First-principles data

Q: What does optB88-vdW give for orthorhombic magnesium germanium nitride?
A: The calculated bandgap is 2.57 eV.
As measured, MgGeN2 (Pna21) has a band gap of 4.28 eV (film, optical transmittance).

Task: estimate the AM05 result for antifluorite dirubidium telluride (space group Fm-3m).
Answer: calculated minimum direct band gap 2.156 eV

Task: estimate the GGA-PBEsol result for tetragonal Sr2ScNbO6 (space group I4/m) (ε_[100] = +3%, uniaxial) (remark: doubtful: the result may have an error that comes from the set-up or the analysis).
Answer: average electron effective mass 0.75 mₑ

Task: estimate the PET-OMat-S (machine-learned potential) result for trigonal InBNSb (space group P3m1).
Answer: mean atomic volume 17.8 A^3/atom

Q: What does EAM (force field) give for tetragonal FePd3Ni3Al (space group P-4m2) (remark: without LO-TO splitting)?
A: The highest Γ-point phonon frequency is 293 1/cm.

Task: estimate the GGA-PBEsol result for tetragonal TiNbO4 (space group I-4m2) (at p = 5 GPa).
Answer: cell parameter a 3.907 angstrom, unit cell dimension c 9.116 angstrom, crystallographic density Dx 4.886 g/cm³, mean distance to the closest neighbouring atom 1.973 angstrom, smallest first-neighbour distance of oxygen 1.972 angstrom and maximum first-shell O–neighbour separation r_max 2.008 angstrom

Task: estimate the GGA-PBEsol result for tetragonal YAlN2 (space group I41/amd).
Answer: mean atomic volume 11.7 A^3/atom

Q: What does revTPSS give for rhombohedral Ti2CN (space group R-3m)?
A: The near-Fermi-level density of states (DOS, window half-width ≈ 0.2 eV) is 0.331 states/eV per atom and the mean carrier speed at the Fermi energy is 6.025 10⁵ m/s.

Q: What does PBE+D3(BJ) give for rhombohedral Cd2PI (space group R3m) (biaxial ε∥ = -0.75%, (0001) plane)?
A: The strain energy is 1.153 meV per atom and the average of the two in-plane principal stresses (tension taken as positive) is -0.790 GPa.

Q: What does GGA-PBEsol give for Sc3GaN4 (space group R-3m) (on the lattice of Sc3InN4) (remark: without LO-TO splitting)?
A: The highest Γ-point phonon frequency is 608 1/cm.

Q: What does MACE-MPA-0 (machine-learned potential) give for monoclinic Al2GeSiO7 (space group Cm) (remark: without LO-TO splitting)?
A: The highest Γ-point phonon frequency is 1081 1/cm.

Task: estimate the optB88-vdW result for monoclinic Si7Ge4Sn3 (space group Cm).
Answer: minimum optical phonon frequency ω_min at the Γ point (imaginary modes negative) 51.37 1/cm

Task: estimate the PBEsol+SOC result for hcp Au (space group P63/mmc) (remark: doubtful).
Answer: near-Fermi-level density of states (DOS, window half-width ≈ 0.2 eV) 0.342 states/eV per atom

Task: estimate the PET-OMat-S (machine-learned potential) result for niccolite (nickel monoarsenide) (biaxial ε∥ = +2%, (10-10) plane).
Answer: mean atomic volume 14.6 A^3/atom
Measurements on unstrained NiAs (P63/mmc) find a volume of 14.07 Å³/atom (diffraction).

Task: estimate the PET-OMat-S (machine-learned potential) result for monoclinic EuGa2S2Se2 (space group Pm).
Answer: bulk elastic modulus 32 GPa

Q: What does PBE+D3(BJ) give for monoclinic W2Mo2S5Se3 (space group Pm) (ε_[100] = -2.4%, uniaxial)?
A: The directionally averaged hole effective mass (harmonic mean) is 0.846 mₑ, the strain energy is 7.339 meV per atom and the stress along the uniaxial loading direction (positive for tension) is -5.321 GPa.

Task: estimate the rev-vdW-DF2 result for CuPt-ordered InAlP2 (space group R3m) (+1.5% uniaxial strain along [11-20]).
Answer: calculated minimum direct band gap 1.261 eV
Measurements on In0.5Al0.5P (zincblende random alloy, F-43m) find a smallest direct gap of 2.6 eV (film, low-temperature optical absorption).

Task: estimate the GGA-PBEsol result for monoclinic GaAl5P6 (space group Cm) (ε_[010] = -2.4%, uniaxial).
Answer: cell parameter a 20.23 angstrom, length of lattice vector b 3.775 angstrom, unit cell dimension c 6.744 angstrom, crystallographic density Dx 2.679 g/cm³, mean distance to the closest neighbouring atom 2.351 angstrom and smallest first-neighbour distance of aluminum 2.351 angstrom

Task: estimate the SevenNet-l3i5 (machine-learned potential) result for orthorhombic CrGe2S3 (space group Immm) (ε_[001] = +1.2%, uniaxial) (remark: doubtful: it relaxed to a cell whose proportions differ from the given one's by over 8%).
Answer: mean atomic volume 18.6 A^3/atom

Q: What does GGA-PBEsol give for hexagonal molybdenum mononitride (space group P63/mmc) (biaxial ε∥ = -1.6%, (0001) plane) (remark: without LO-TO splitting)?
A: The highest Γ-point phonon frequency is 636 1/cm.

Task: estimate the PBE+rVV10L result for rhombohedral AlAg (space group R-3m).
Answer: mean atomic volume 16.7 A^3/atom

Task: estimate the PET-OMat-S (machine-learned potential) result for monoclinic Ge3Si3N8 (space group C2) (under biaxial strain of +2.4% in the (010) plane, other dimensions fixed).
Answer: strain energy 17.81 meV per atom and average of the two in-plane principal stresses (tension taken as positive) 10.63 GPa

Q: What does GGA-PBE give for TaVN2 (space group P-6m2) (+2.4% biaxial strain in the (10-10) plane, other dimensions held)?
A: The average of the two in-plane principal stresses (tension taken as positive) is 17.98 GPa.

Q: What does GGA-PBE give for trigonal Al2AsSb (space group P3m1) (ε_[1-100] = +4.5%, uniaxial)?
A: The minimum optical phonon frequency ω_min at the Γ point (imaginary modes negative) is 52.42 1/cm.

Task: estimate the GW (G₀W₀@PBEsol) result for tetragonal ScInAlN3 (space group I4mm).
Answer: calculated bandgap 1.97 eV

Task: estimate the GGA-PBE result for monoclinic Mg4GeSiO8 (space group C2/m).
Answer: enthalpy of formation -2.50 eV/atom

Q: What does GGA-PBEsol give for a 2D sheet of zinc aluminate?
A: The IP is 4.69 eV.

Task: estimate the PET-OMat-S (machine-learned potential) result for a sheet of Bi2Sb2Te3Se3 (+1.6% biaxial strain in its plane).
Answer: strain energy 3.090 meV per atom and average in-plane stress (tensile positive) 0.949 N/m

Q: What does DFT-LDA give for trigonal Ge2InSbTe5 (space group P-3m1)?
A: The near-Fermi-level density of states (DOS, window half-width ≈ 0.4 eV) is 0.239 states/eV per atom.

Q: What does rSCAN give for LiLaAg2 (space group P4/mmm) (-0.8% uniaxial strain along [110])?
A: The mean atomic volume is 23.3 A^3/atom.

Q: What does r²SCAN give for cubic SrCo3Ir4O12 (space group Im-3)?
A: The largest local spin magnetic moment μ_spin is 2.270 Bohr magnetons.

Task: estimate the PBEsol+D3 result for orthorhombic Mg2SeTe (space group Pmn21).
Answer: GH 12.23 GPa, Young's modulus E in the Hill approximation 33.63 GPa, isotropic Poisson ratio (VRH) 0.374, polycrystalline P-wave velocity 4.099 km/s and transverse elastic wave velocity in the polycrystal 1.836 km/s